Calculated properties

La2GaN3 (lanthanum gallium nitride) (C2/c) by HSE -> calculated Eg^dir 2.79 eV, calculated Eg (with SOC) 2.63 eV
SmScO3 (Pnma) by HSE (remark: 4f levels left out) -> calculated Eg^dir 6.23 eV; vs expt.: SmScO3 (Pnma): optical gap 5.55 eV (from extrapolating the direct absorption edge, at an unstated temperature, by spectroscopic ellipsometry, on a film)
Hf29TiO32N18 (Cm) by HSE -> calculated Eg^dir 1.37 eV, calculated Eg (with SOC) 1.34 eV
Cu2BeSiSe2S2 (C2) by HSE -> calculated Eg^dir 2.34 eV, calculated Eg (with SOC) 2.27 eV, ρ_calc 4.39 g cm⁻³, energy above the convex hull of competing phases 46 meV per atom
LaAl2N3 (lanthanum aluminum nitride) (Cmc21) by HSE -> calculated Eg^dir 3.00 eV, calculated Eg (with SOC) 2.77 eV, ρ_calc 4.96 g cm⁻³, energy above the convex hull of competing phases 44 meV per atom
NiTi4O10 (nickel titanium oxide) (I41/a) by HSE -> calculated Eg^dir 2.37 eV
CaZn(NH2)2F2 (Cmcm) by HSE -> calculated Eg^dir 5.18 eV, ρ_calc 2.77 g cm⁻³, energy above the convex hull of competing phases 120 meV per atom
K3ScV2O8 (P-3m1) by r²SCAN -> calculated Eg^dir 3.63 eV
Ta12MoO33 (tantalum molybdenum oxide) (C2) by HSE -> calculated Eg^dir 4.12 eV
Ga18Al17Ge2As35 (P1) by HSE -> calculated Eg^dir 1.86 eV, calculated Eg (with SOC) 1.76 eV
Mo3O4 (molybdenum oxide) (I41/amd) by r2SCAN+U -> calculated Eg^dir 2.31 eV
ZnMoN2 (zinc molybdenum nitride) (R3m) by HSE -> calculated Eg^dir 2.72 eV, calculated Eg (with SOC) 1.10 eV
antimony(III) selenide (P-3c1) by r2SCAN+D4 -> calculated Eg^dir 0.45 eV; vs expt.: Sb2Se3 (Pnma): smallest direct gap 1.22 eV
Li4Ti5O12 (lithium titanium oxide) (Imma) by HSE -> calculated Eg^dir 4.31 eV, ρ_calc 3.51 g cm⁻³; vs expt.: Li4Ti5O12 (alloy, Fd-3m): band gap 3.14 eV (film, 295 K, spectroscopic ellipsometry); Li4Ti5O12 (spinel, Fd-3m): density 3.5 g/cm³
YHf2VO8 (I-42m) by HSE -> calculated Eg^dir 4.02 eV
α-tribasic sodium phosphate (P-421c) by HSE -> calculated Eg^dir 5.80 eV
MgWN2 (magnesium tungsten nitride) (P-6m2) by HSE -> calculated Eg^dir 1.52 eV, calculated Eg (with SOC) 0.56 eV
vanadia (Pnma) by HSE -> calculated Eg^dir 3.78 eV; vs expt.: V2O5 (Pmmn): smallest direct gap 2.3 eV (powder, diffuse reflectance)
BaSc2O4 (barium scandium oxide) (C2/c) by HSE -> calculated Eg^dir 5.60 eV
Hg2Nb2O7 (mercury niobium oxide) (Fd-3m) by HSE -> calculated Eg^dir 2.63 eV, calculated Eg (with SOC) 1.97 eV; vs expt.: band gap 1.8 eV (n-type electrode)
BeB2O4 (Pc) by HSE -> calculated Eg^dir 9.94 eV, ρ_calc 3.18 g cm⁻³, energy above the convex hull of competing phases 19 meV per atom
Ti2O3S (P4/nmm) by HSE -> calculated Eg^dir 1.74 eV
Sr2Bi2O7 (strontium bismuth oxide) (Imma) by HSE -> calculated Eg^dir 1.86 eV, calculated Eg (with SOC) 1.75 eV
NbSeF9 (R3) by HSE -> calculated Eg^dir 7.05 eV
PbCd3Si2O9 (P21/c) by HSE -> calculated Eg^dir 2.71 eV, calculated Eg (with SOC) 2.64 eV
BaBiCl5 (barium bismuth chloride) (C2/c), nonmagnetic calculation by HSEsol -> calculated Eg^dir 3.34 eV, ρ_calc 3.45 g cm⁻³
Gd3TiO6 (gadolinium titanium oxide) (Ia-3) by HSE -> calculated Eg^dir 2.24 eV, calculated Eg (with SOC) 2.04 eV
RbAl6Si2F27 (P63/mmc) by HSE -> calculated Eg^dir 9.37 eV
CdTe2 (cadmium telluride) (Pa-3) by HSE -> calculated Eg^dir 1.30 eV
W7Te2S12 (Cm) by HSE -> calculated Eg^dir 2.00 eV
CeMgV2O8 (cerium magnesium vanadium oxide) (C2/m) by HSE -> calculated Eg^dir 3.68 eV, ρ_calc 3.96 g cm⁻³
AgBe2AlTe4 (silver beryllium aluminum telluride) (I-4) by r2SCAN+rVV10 -> calculated Eg^dir 1.98 eV